1. Bi2TiCrO8 (I-4): WC (remark: doubtful) calculated direct band gap 1.032 eV
2. epsilon-iron monosilicide (P213, cubic), +1.6% uniaxial strain along [111], other dimensions held: GW (G0W0@PBEsol) (remark: doubtful: the gap is so narrow that the bands may be crossed or inverted) calculated direct band gap 0.137 eV; vs lab value: unstrained FeSi (P213): smallest direct gap 0.08 eV (single crystal, 4.2 K, infrared reflectivity and THz spectroscopy)
3. AlBAs2, two-dimensional crystal: PBE0@PBE calculated direct band gap 2.856 eV
4. cubic BaZrO3 (Pm-3m), -2.4% uniaxial strain along [111]: HSE06@PBE calculated direct band gap 5.067 eV; vs lab value: unstrained BaZrO3 (cubic perovskite, Pm-3m): smallest direct gap 4.86 eV (UV-visible transmittance)
5. Li2YBiS4 (C2/m): HSE06@PBE calculated direct band gap 3.163 eV
6. trigonal ordered MoS0.25Se1.75 (P3m1, trigonal), +2% biaxial strain in the (0001) plane: HSE06@PBE calculated direct band gap 1.123 eV
7. rhombohedral MgSb2TiS6 (R3, rhombohedral): vdW-DF-cx calculated direct band gap 0.835 eV
8. tetragonal ordered Ba0.5Sr0.5HfO3 (P4/mmm, tetragonal): LAK calculated direct band gap 4.777 eV
9. zircon-type BTaO4: r2SCAN calculated direct band gap 4.073 eV
10. monoclinic Na4SnO3 (Cc, monoclinic): PBEsol0 calculated direct band gap 3.483 eV
11. TiO2 (P6222): PBE calculated direct band gap 3.504 eV; vs lab value: TiO2 (anatase, I41/amd): smallest direct gap 3.98 eV (experiment quoted from earlier work)
12. NaAsF6 (Fm-3m): PBEsol (remark: doubtful) calculated direct band gap 5.341 eV
13. monoclinic Ge2CO6 (C2, monoclinic), on the lattice of Si2CO6: PBE0@PBE calculated direct band gap 6.832 eV
14. In8N7As (R3): PBEsol (remark: doubtful: the gap is so narrow that the bands may be crossed or inverted) calculated direct band gap 0.059 eV
15. orthorhombic MgSnO2 (Imma, orthorhombic), at 4 GPa: rev-vdW-DF2 calculated direct band gap 1.466 eV
16. tetragonal Ba2ZnH6 (I4/mmm, tetragonal), on the lattice of Pb2ZnH6: PBEsol (remark: doubtful) calculated direct band gap 1.062 eV
17. ZrSiC2 (P63mc): HSEsol calculated direct band gap 1.536 eV
18. Zn4Se3Te (Cm), +3% uniaxial strain along [010]: LDA calculated direct band gap 0.861 eV
19. rhombohedral CSi13 (R3, rhombohedral): HSE03 calculated direct band gap 1.784 eV
20. monoclinic dicopper tin trisulfide: PBEsol0 (remark: doubtful: the step to a band edge, which was taken from another method's bands, may not hold here) calculated direct band gap 0.993 eV
21. orthorhombic BaI2 (Pnma): PBE+D3(BJ) calculated direct band gap 3.295 eV
22. β-gallium(II) sulfide, +0.8% biaxial strain in the (0001) plane: PBE+D2 calculated direct band gap 1.436 eV; vs lab value: unstrained GaS (hexagonal, P63/mmc): smallest direct gap 3.05 eV
23. GeP (germanium phosphide), two-dimensional crystal, +0.75% biaxial strain in its plane: HSE06 calculated direct band gap 2.649 eV
24. Ta2O5 (Pmm2), +3% biaxial strain in the (001) plane: PBE calculated direct band gap 2.464 eV; vs lab value: unstrained Ta2O5 (Amm2): band gap 4.0 eV (powder, diffuse reflectance)